DFT results

Q: What does PET-OMat-S (machine-learned potential) give for Sn7SSe5Te in R3m?
A: The softest optical mode frequency at q = 0 (negative if unstable) is 15.75 cm^-1.

Q: What does MACE-MPA-0 (machine-learned potential) give for Mn2NiAl3 in P4/mmm?
A: The formation enthalpy is -0.4 eV per atom.

Task: estimate the DFT (r2SCAN) result for La2Pt4ZnAg3 in C222.
Answer: DOS within ~0.2 eV of EF 0.333 states/eV per atom

Q: What does hybrid DFT (HSE06) give for MgAlIn2 in F222?
A: The calculated band gap is 0.0 eV.

Q: What does DFT (LDA) give for α-plumbous oxide?
A: The softest optical mode frequency at q = 0 (negative if unstable) is 86.31 cm^-1.

Q: What does MACE-MPA-0+D3(BJ) (machine-learned potential) give for Na2Al2OSe3 in C2?
A: The bulk modulus B0 is 39 GPa.

Task: estimate the GW (G0W0@HSE06) result for GaBP2 in P-4m2 (-1.6% uniaxial strain along [100]).
Answer: calculated band gap 1.3 eV

Task: estimate the DFT (r2SCAN) result for CdPbBi2 in I-42d.
Answer: volume per atom 40 Å³ per atom

Task: estimate the hybrid DFT (HSE06) result for LaIrP in I4_1md.
Answer: formation enthalpy -1.3 eV per atom

Q: What does DD-PBE0 give for Rb2PtH4 in I4/mmm?
A: The calculated band gap is 5.1 eV.

Task: estimate the DFT (r2SCAN) result for PtCd2 in Fm-3m.
Answer: cell length a 6.379 Å, mass density 10.74 g/cm3, mean nearest-neighbour distance 2.762 Å and average distance between Pt and its 8 nearest neighbours 2.762 Å

Task: estimate the hybrid DFT (HSE06) result for Ti5Al2 in C2/m.
Answer: volume per atom 17 Å³ per atom

Q: What does DFT (PBEsol) give for TiNbMo4 in F-43m?
A: The DOS within ~0.2 eV of EF is 0.844 states/eV per atom, the Hill shear modulus is 60.14 GPa, the VRH Young's modulus is 165.6 GPa, the C11 is 287.7 GPa, the C12 is 191.6 GPa and the C44 is 69.87 GPa.

Q: What does DFT (r2SCAN) give for Ti2MoRu9 in P-3m1?
A: The DOS within ~0.4 eV of EF is 1.107 states/eV per atom.

Task: estimate the mBEEF result for BeInAlSeS3 in P1.
Answer: volume per atom 22 Å³ per atom

Task: estimate the PBEsol+SOC result for RhNi3 in I4/mmm.
Answer: magnetization M 0.7 Bohr magnetons per atom

Q: What does DFT (r2SCAN) give for Rh5Zn in P4/mmm (+1.6% biaxial strain in the (001) plane)?
A: The cell length a is 2.748 Å, the unit cell dimension c is 10.97 Å, the mass density is 11.62 g/cm3, the mean nearest-neighbour distance is 2.658 Å, the shortest Rh–X distance (X in the first shell) is 2.636 Å and the longest center-to-vertex distance in the Rh coordination polyhedron is 2.748 Å.

Task: estimate the hybrid DFT (HSE06) result for LiYTe2 in P4/mmm.
Answer: volume per atom 28 Å³ per atom

Task: estimate the DFT (PBEsol) result for Zn3HgS3Se in Pm.
Answer: volume per atom 21 Å³ per atom

Task: estimate the DFT (r2SCAN) result for BaP in Immm.
Answer: mass density 3.966 g/cm3, mean nearest-neighbour distance 2.755 Å, cell length a 4.806 Å, lattice parameter b 7.073 Å, unit cell dimension c 8.292 Å and average of the 7 shortest interatomic distances from the Ba site 3.361 Å

Task: estimate the DFT (PBEsol) result for CsKRb2Mg4As4 in I4mm.
Answer: volume per atom 28 Å³ per atom

Task: estimate the MACE-MPA-0 (machine-learned potential) result for Sc2HfAlC in P4/mmm.
Answer: volume per atom 18 Å³ per atom

Q: What does PET-OMat-S (machine-learned potential) give for manganese monoselenide in R-3m?
A: The volume per atom is 20 Å³ per atom.
In experiments on MnSe (P63mc), the volume is 24.70 Å³/atom (diffraction).

Task: estimate the DFT (r2SCAN) result for Al2Sn2Se3S in Fmm2.
Answer: cell length a 6.204 Å, lattice parameter b 11.17 Å, unit cell dimension c 11.90 Å, mass density 4.513 g/cm3, mean nearest-neighbour distance 2.511 Å and shortest Se–X distance (X in the first shell) 2.409 Å

Task: estimate the AM05 result for K2BaPtO4 in I-4m2.
Answer: DOS within ~0.2 eV of EF 1.378 states/eV per atom

Q: What does hybrid DFT (HSE06) give for Mg2CuSn in P4/mmm (on the lattice of Mg2AuSn)?
A: The DOS within ~0.2 eV of EF is 0.340 states/eV per atom.

Q: What does DFT (PBEsol) give for Mg2In3GaO8 in R-3m (-2.4% biaxial strain in the (11-20) plane) (remark: without LO-TO splitting)?
A: The highest phonon wavenumber at q = 0 (without LO–TO splitting) is 635 cm^-1.

Q: What does PET-MAD-S 1.6 (machine-learned potential) give for CdZnSSe in P-6m2?
A: The volume per atom is 20 Å³ per atom.

Q: What does DFT (r2SCAN) give for RbScO2 in P6_3/mmc (+2% uniaxial strain along [1-100])?
A: The volume per atom is 15 Å³ per atom.
Experimentally, unstrained RbScO2 (P63/mmc) has a volume of 14.63 Å³/atom (diffraction).

Q: What does DFT (r2SCAN) give for In5GaP5As in Pmm2?
A: The volume per atom is 25 Å³ per atom.

Q: What does BEEF-vdW give for W2Cu in P-3m1?
A: The softest optical mode frequency at q = 0 (negative if unstable) is 66.49 cm^-1.

Q: What does PET-OMAD-S (machine-learned potential) give for Ti6InBi in Pm-3?
A: The formation enthalpy is -0.2 eV per atom.